K in Im-3m (at 4 GPa) was studied in PBE, where its density of states within about 0.2 eV of the Fermi level equals 0.684 states/eV per atom, its mean Fermi velocity equals 7.767 10⁵ m/s, its Drude plasma energy (mean over directions) equals 4.799 eV and its resistivity times mean free path, ρλ (mean over directions) equals 16.50 10⁻¹⁶ Ω m². When K (Im-3m) at ambient pressure is measured, the plasma energy is 3.94 eV (from optical plasma edge, core polarisation neglected). Within PBE, L10 NiFe (-0.5% biaxial strain in the (001) plane) is found to have a net magnetic moment of 1.6 μB per atom. In experiments on unstrained Fe0.5Ni0.5 (alloy, Fm-3m), the saturation moment per atom is 1.65 μB (magnetisation). Within PBE+D3, Al2AsSb in #160 (+0.8% biaxial strain in the (0001) plane) (remark: doubtful: it includes the strain energy of another functional's geometry) is found to have an energy relative to the unstrained cell of 3.653 meV/atom. double perovskite Cs2AgInF6 in Fm-3m (+1.5% uniaxial strain along [001]) was studied in r²SCAN, where its density equals 5.358 g/cm³, its mean distance to the nearest neighbour equals 2.345 Å, its shortest distance from Ag to its first shell of neighbours equals 2.416 Å, its longest distance from Ag to its first shell of neighbours equals 2.501 Å and its mean transverse strain equals -0.474 %. Ag5NiSn2 in #25 was studied in PBE, where its volume equals 18 Å³ per atom. Within r²SCAN, CsLuC2O6 in #15 (+1% uniaxial strain along [100]) is found to have a lattice constant a of 9.095 Å, a lattice constant b of 9.699 Å, a lattice constant c of 7.573 Å, a density of 4.650 g/cm³, a mean distance to the nearest neighbour of 1.549 Å and a shortest distance from O to its first shell of neighbours of 1.286 Å. SnSiS2Se2 in P2/m was studied in PBE+D3(BJ), where its density equals 4.622 g/cm³, its mean distance to the nearest neighbour equals 2.430 Å, its lattice constant a equals 5.998 Å, its lattice constant b equals 3.578 Å, its lattice constant c equals 6.178 Å and its β of the conventional cell equals 91.80 °. H12CuSnN2O6 in #2 (+1.5% biaxial strain in the (100) plane) was studied in r²SCAN+D3(BJ), where its largest spin moment on one atom equals 0.642 μB, its energy relative to the unstrained cell equals 0.592 meV/atom and its mean in-plane stress, positive in tension equals 1.395 GPa. Within PBEsol, ZnGePSb in #24 (remark: doubtful: the gap is so narrow that the bands may be crossed or inverted) is found to have a computed band gap of 0.0 eV. Within HSE06, BVO4 in I-4 (at 2 GPa) is found to have a computed smallest direct gap of 4.516 eV. Within HSE03, a sheet of HfSeTe is found to have an ionization potential of 4.9 eV. Within optB88-vdW, PbGeS2 in #26 is found to have a hole mass (harmonic mean over directions) of 0.654 m_e.